{"compound": "orthorhombic SnSi2CGe2", "space_group": "No. 44", "method": "DFT-PBEsol", "mean atomic volume [Å^3/atom]": 19.0}
{"compound": "orthorhombic CdHgZnS3", "space_group": "No. 44", "method": "PET-OMAD-S (machine-learned potential)", "mean atomic volume [Å^3/atom]": 22.9}
{"compound": "Ga2TeSe", "space_group": "Cm", "method": "PBE+D3(BJ)", "mean atomic volume [Å^3/atom]": 27.3}
{"compound": "orthorhombic Zr2TiSiO8", "space_group": "No. 65", "system": "-3% [100] uniaxial strain", "method": "MACE-MPA-0 (machine-learned potential)", "mean atomic volume [Å^3/atom]": 11.1}
{"compound": "hexagonal TiCoSi", "space_group": "No. 189", "system": "biaxially strained by -2.4% in the (11-20) plane", "method": "DFT-PBE", "mean atomic volume [Å^3/atom]": 12.6}
{"compound": "ε-tantalum(III) nitride", "space_group": "No. 189", "method": "PW91", "mean atomic volume [Å^3/atom]": 11.5, "expt.": "volume 11.34 Å³/atom (diffraction)"}
{"compound": "GaVC2", "space_group": "R3m", "method": "MACE-MPA-0 (machine-learned potential)", "mean atomic volume [Å^3/atom]": 12.0}
{"compound": "stannite copper manganese tin sulfide", "method": "PET-OMat-S (machine-learned potential)", "mean atomic volume [Å^3/atom]": 20.6}
{"compound": "monoclinic Ge2HfN4", "space_group": "No. 6", "method": "DFT-PBEsol", "mean atomic volume [Å^3/atom]": 13.7}
{"compound": "hexagonal Rh6B2Sn5", "space_group": "No. 189", "method": "SevenNet-l3i5 (machine-learned potential)", "mean atomic volume [Å^3/atom]": 16.7, "expt.": "volume 15.92 Å³/atom (diffraction)"}
{"compound": "orthorhombic GeSnO2", "space_group": "No. 36", "method": "DFT (LDA)", "mean atomic volume [Å^3/atom]": 15.1}
{"compound": "tetragonal Ba2SrCaTi4O12", "space_group": "No. 139", "method": "r2SCAN+rVV10", "mean atomic volume [Å^3/atom]": 12.1}
{"compound": "Zn3STe2", "space_group": "I-4m2", "method": "DFT-PBE", "mean atomic volume [Å^3/atom]": 26.2}
{"compound": "monoclinic Sn3Ge2Si", "space_group": "No. 8", "system": "-3.6% [100] uniaxial strain", "method": "PET-MAD-S 1.6 (machine-learned potential)", "mean atomic volume [Å^3/atom]": 27.7}
{"compound": "cubic Cu2O (red copper oxide)", "space_group": "No. 224", "system": "-1.5% [111] uniaxial strain", "method": "PET-MAD-S 1.6 (machine-learned potential)", "mean atomic volume [Å^3/atom]": 12.7, "expt.": "unstrained Cu2O (Pn-3m): volume 12.96 Å³/atom (diffraction)"}
{"compound": "rhombohedral Y2Sc3N5", "space_group": "No. 166", "system": "-3% [0001] uniaxial strain", "method": "PET-OMAD-S (machine-learned potential)", "mean atomic volume [Å^3/atom]": 12.2}
{"compound": "rhombohedral CdCoO2", "space_group": "No. 160", "method": "DFT-PBE", "remark": "not the ground state", "mean atomic volume [Å^3/atom]": 14.2}
{"compound": "hexagonal CsRb2V2F9", "space_group": "No. 194", "method": "PBE+U", "mean atomic volume [Å^3/atom]": 18.6}
{"compound": "GaN (gallium mononitride)", "system": "under 16 GPa pressure", "method": "PW91", "mean atomic volume [Å^3/atom]": 11.3, "expt.": "GaN (P63mc) at ambient pressure: volume 11.52 Å³/atom (diffraction)"}
{"compound": "orthorhombic SnSiO4", "space_group": "No. 65", "system": "biaxially strained by +1% in the (001) plane", "method": "rigid-ion Morse (force field)", "mean atomic volume [Å^3/atom]": 10.2}
{"compound": "monoclinic In2GaAl2P5", "space_group": "No. 8", "method": "PET-OMAD-S (machine-learned potential)", "mean atomic volume [Å^3/atom]": 22.2}
{"compound": "monoclinic SnCSi", "space_group": "No. 8", "method": "DFT-PBEsol", "mean atomic volume [Å^3/atom]": 16.6}
{"compound": "tetragonal Ca3Ag2", "space_group": "No. 127", "method": "SevenNet-l3i5 (machine-learned potential)", "mean atomic volume [Å^3/atom]": 29.5}
{"compound": "tetragonal ZnIn2Se4 (zinc indium selenide)", "space_group": "No. 82", "system": "biaxially strained by -1% in the (001) plane", "method": "PET-OMAD-S (machine-learned potential)", "mean atomic volume [Å^3/atom]": 26.2, "expt.": "unstrained ZnIn2Se4 (I-4): volume 26.60 Å³/atom (diffraction)"}